{"compound": "hexagonal Mg3BN3", "space_group": "P63/mmc", "method": "GGA-PBEsol", "theoretical bandgap [eV]": 1.30}
{"compound": "tetragonal LiBe2GaSe4", "space_group": "I-4", "method": "HSE", "V/N [Å3/atom]": 19.7}
{"compound": "tetragonal Cs2AuF5", "space_group": "P4/mmm", "method": "HSE", "theoretical min. direct gap [eV]": 2.26}
{"compound": "orthorhombic CsCu2Cl3", "space_group": "Cmcm", "method": "r²SCAN+rVV10", "V/N [Å3/atom]": 24.7, "measured": "volume = 26.35 Å³/atom (diffraction)"}
{"compound": "cubic KHg2TaF6", "space_group": "Fm-3m", "method": "r²SCAN", "mass per unit volume [g/cc]": 5.82, "energy relative to the most stable decomposition products [meV/atom]": 81, "atomisation energy per atom [eV atom⁻¹]": 4.23}
{"compound": "tetragonal Rb3NaAu4", "space_group": "I-4m2", "method": "r²SCAN", "E_form [eV atom⁻¹]": -0.23}
{"compound": "rhombohedral MnHfO3", "space_group": "R-3", "method": "r²SCAN", "largest atom-resolved magnetic moment [Bohr magnetons]": 4.17, "magnetization [T]": 0.00, "E(lowest non-FM order) − E(FM) [meV per magnetic atom]": -18}
{"compound": "Sr2Sc2B4O11", "space_group": "P-1", "method": "GGA-PBE", "mass per unit volume [g/cc]": 3.54, "energy relative to the most stable decomposition products [meV/atom]": 6, "atomisation energy per atom [eV atom⁻¹]": 6.65}